Calculated properties

formula  space group  method  remark  result  lab value
LaYNi2B2N2  P4mm  DFT-r2SCAN  -  R at λ = 450 nm 32 %; R at λ = 550 nm 35 %; R at λ = 633 nm 34 %; R at λ = 650 nm 33 %  -
Sr3Fe2TcO9  C2/m  r2SCAN+U  -  atomic volume 12.1 Å3/atom  -
La3AuSnS7  P6_3  DFT-r2SCAN  -  per-atom electron population of the occupied La(5d) states 1.7; per-atom electron population of the occupied La(4f) states 0.2; occupied La 4f band centre relative to the VBM -1.45 eV; per-atom electron population of the occupied Au(5d) states 9.6; occupied Au 5d band centre relative to the VBM -3.39 eV; per-atom electron population of the occupied Sn(5s) states 1.2  -
La3Ga2Ge2  C2/m  DFT-r2SCAN  metallic, and in good metals electrons carry most of the heat  K/G 1.64; longitudinal speed of sound 4.36 km s⁻¹; shear-wave speed cs 2.53 km s⁻¹; vm 2.81 km s⁻¹; θ_Debye 282 K; minimum phonon thermal conductivity 0.60 W/(m·K)  -
NaAuF5  P-1  r2SCAN shifted to the HSE06 gap  -  principal index of refraction at λ = 589 nm with vibration direction 45° from c 1.66; refractive index n at 34° from [100] (λ = 589 nm) 1.70; index of refraction at 589 nm along a principal axis tilted 42° from b 1.76  -
Ca2MgWO6  P2_1/c  DFT-r2SCAN  -  non-SOC r2SCAN band gap 3.83 eV  -
Fe4O5F3  P1  r2SCAN+U shifted to the HSE06 gap  -  calculated absorption threshold measured from the band-gap energy 0.41 eV; photon energy at which the direct absorption coefficient reaches 10 μm⁻¹ 1.83 eV; α_direct at λ = 589 nm 20 per μm; photovoltaic efficiency limit of a 0.5 μm film from direct optical transitions 19.5 %  -
Cu3SbS3  P2_12_12_1  DFT-r2SCAN  -  atomic volume 19.1 Å3/atom  Cu3SbS3 (I-43m): volume 19.51 Å³/atom (diffraction)